At the DFT-r2SCAN level, CuGa3 (Immm) shows a volume per atom of 17 Å^3/atom. According to DFT-r2SCAN, Y3Pd4Ga4 (Immm, #71) has a volume per atom of 19 Å^3/atom. At the DFT-r2SCAN level, Y2SCl4 (C2/c, #15) shows a volume per atom of 23 Å^3/atom. According to DFT-r2SCAN, AcCdSbO (P4/nmm, #129) has a volume per atom of 25 Å^3/atom. Experimentally, C5H9NO3 (P21/c) has a volume of 8.62 Å³/atom (295 K, diffraction). At the r²SCAN+rVV10 level, C5H9NO3 (P21/c, #14) shows a volume per atom of 8 Å^3/atom. According to DFT-r2SCAN, Ba2TiO3(TeO3) (R3) has a volume per atom of 15 Å^3/atom. According to r²SCAN+rVV10, C18H18SiSn (P-1, #2) has a volume per atom of 11 Å^3/atom. At the DFT-r2SCAN level, Mn2Pd5Pt (Pbam, #55) shows a volume per atom of 15 Å^3/atom. At the DFT-r2SCAN level, Cu4MnSi2S7 (C2, #5) shows a volume per atom of 18 Å^3/atom. At the DFT-r2SCAN level, Zr2CoIrBi2 (Pm, #6) shows a volume per atom of 21 Å^3/atom. According to r²SCAN+rVV10, HgSb2Se2Cl2 (C2/m, #12) has a volume per atom of 28 Å^3/atom. When Ag3P11 (Cm) is measured, the volume is 20.31 Å³/atom (diffraction). At the DFT-r2SCAN level, Ag3P11 (Cm, #8) shows a volume per atom of 21 Å^3/atom. According to DFT-r2SCAN, Rb4NpO5 (I4, #79) has a volume per atom of 21 Å^3/atom. At the DFT-r2SCAN level, ErCuO3 (Pbcm, #57) shows a volume per atom of 12 Å^3/atom. At the r²SCAN+rVV10 level, Fr2NaScAt6 (Fm-3m, #225) shows a volume per atom of 46 Å^3/atom. At the DFT-r2SCAN level, CrCoRuGa (F-43m, #216) shows a volume per atom of 13 Å^3/atom. According to DFT-r2SCAN, Cs3PrAc2O6 (C2/m, #12) has a volume per atom of 22 Å^3/atom. According to DFT-r2SCAN, TiMn6Ge6 (P6/mmm, #191) has a volume per atom of 14 Å^3/atom. At the DFT-r2SCAN level, SrPd5Ge2 (Immm, #71) shows a volume per atom of 18 Å^3/atom. At the DFT-r2SCAN level, YNiCuGa2 (I-4m2, #119) shows a volume per atom of 17 Å^3/atom. According to DFT-r2SCAN, Y3Ga2Sn3 (Cmcm, #63) has a volume per atom of 24 Å^3/atom. At the DFT-r2SCAN level, CuVS2 (P63/mmc, #194) shows a volume per atom of 16 Å^3/atom. According to r²SCAN+rVV10, SbH (antimony monohydride) (C2/m, #12) has a volume per atom of 27 Å^3/atom. At the r²SCAN+rVV10 level, Sr3N (P63/mcm, #193) shows a volume per atom of 37 Å^3/atom.